compound	space group	case	method	result	observed
HfTiCSi	Pmn21	-1.2% biaxial strain in the (001) plane	SCAN	calculated Eg 0.0 eV	-
tetragonal Ti3Si	P42/n	-	CHGNet 0.3.0 (machine-learned potential)	V/N 16 Å³ per atom	-
TaTe2	-	sheet	PBE	frequency of the lowest Γ-point optical mode (negative values denote imaginary frequencies) 93.50 cm^-1	-
Zn5S3Se2	R3m	-	LDA	V/N 20 Å³ per atom	-
ZrMoN2	R-3m	-	PBE	N(E) within ~0.2 eV of EF 0.546 states/eV per atom; average Fermi velocity 4.753 10⁵ m/s	-
monoclinic K6Si2O7	P21/c	external pressure of 16 GPa	r2SCAN	d_max from K to its first coordination shell 2.804 angstrom; ΔV/V -19.00 %	-
HfZr3O8	Pmm2	+2% biaxial strain in the (010) plane	PBE	strain energy per atom 6.196 meV/atom; average in-plane normal stress (+ tensile, − compressive) 4.021 GPa	-
orthorhombic CsCu2Br3	Cmcm	-	HSE03	calculated minimum direct band gap 3.188 eV	optical gap 3.89 eV (powder, photoluminescence excitation peak at room temperature)
rhombohedral InGaTe2	R3m	-	LDA+SOC	calculated Eg 0.0 eV	-
trigonal GeBi4Te7	P-3m1	under uniaxial strain of -2.25% in the [1-100] direction	rVV10	strain energy per atom 2.671 meV/atom; uniaxial stress σ (positive in tension) -1.090 GPa	-
rhombohedral LiMn4O8	R-3m	under uniaxial strain of -1% in the [0001] direction	PET-OMat-S (machine-learned potential)	V/N 11 Å³ per atom	unstrained LiMn4O8 (P213): volume 10.42 Å³/atom (293 K, diffraction)
α-CsPbI3	Pm-3m	-	r2SCAN	V/N 51 Å³ per atom	CsPbI3 (Pnma): volume 47.46 Å³/atom (295 K, diffraction)